Calculated properties

formula & symmetry & method & result & experiment \\
\hline
hafnium(IV) sulfide & No. 164 & HSE06 & computed least direct gap 2.87 eV & - \\
MnSrOS & No. 186 & r2SCAN & computed least direct gap 2.48 eV & - \\
Be2SiO4 & R-3 & HSE06 & computed least direct gap 7.97 eV; density 2.97 g/cm³; energy above competing phases -2 meV/atom & band gap 8.5 eV (single crystal, 300 K, estimate from VUV reflection and luminescence excitation spectra), density 3 g/cm³ (phenazite, 298 K) \\
ZnSr$_2$H$_6$ & No. 225 & r2SCANh & computed least direct gap 2.44 eV; density 3.87 g/cm³ & - \\
SnRbF$_3$ & No. 159 & PBEsol & computed least direct gap 4.34 eV & - \\
AgAu2SI & P4/nmm & HSE06 & computed least direct gap 1.11 eV & - \\
LiNiS2 & I-42d & r2SCAN & computed least direct gap 0.53 eV & - \\
CuLiO$_2$ & No. 166 & HSE06 & computed least direct gap 2.76 eV; density 5.00 g/cm³ & - \\
CsBCl4 & F-43m & PBE & computed least direct gap 5.17 eV & - \\
CrBa$_3$O$_5$ & No. 140 & PBE & computed least direct gap 0.75 eV & - \\
palladous chloride & No. 63 & r2SCAN+rVV10 & computed least direct gap 1.27 eV & - \\
NbKSe$_3$ & No. 36 & HSE06 & computed least direct gap 0.39 eV; density 4.25 g/cm³; energy above competing phases 42 meV/atom & - \\
AgNa$_2$SbBr$_6$ & No. 12 & HSE06 & computed least direct gap 3.40 eV & - \\
GaGeTe$_2$ & No. 156 & HSE06 & computed least direct gap 0.41 eV & - \\
actinium oxyfluoride & No. 129 & HSE06 & computed least direct gap 5.91 eV; density 8.11 g/cm³; energy above competing phases -64 meV/atom & AcOF (Fm-3m): density 8.28 g/cm³ (298 K) \\
TlO & No. 166 & HSE06 & computed least direct gap 1.00 eV & - \\
Fr2CuVS4 & Fddd & HSE06 & computed least direct gap 2.59 eV & - \\
plumbous fluoride & No. 194 & PBE & computed least direct gap 4.37 eV & PbF2 (CaF2 type, Fm-3m): band gap 5.0 eV (approximate) \\
Y$_2$Cs$_3$Sb$_3$ & No. 59 & HSE06 & computed least direct gap 1.42 eV & - \\
ordered Cs$_{0.75}$Rb$_{0.25}$Br & No. 166 & HSEsol & computed least direct gap 5.54 eV; density 4.47 g/cm³ & - \\
strontium pyrotantalate & No. 63 & HSE06 & computed least direct gap 4.50 eV; computed band gap with spin-orbit coupling 4.47 eV; density 7.00 g/cm³; energy above competing phases -21 meV/atom & band gap 4.6 eV \\
PtSBr & No. 12 & HSE06+D3 & computed least direct gap 2.41 eV; density 7.63 g/cm³; energy above competing phases 72 meV/atom & - \\
Pd$_3$As$_5$Br$_{21}$ & No. 2 & HSE06 & computed least direct gap 2.49 eV & - \\
Au$_3$TeBr & No. 160 & HSE06 & computed least direct gap 2.77 eV & - \\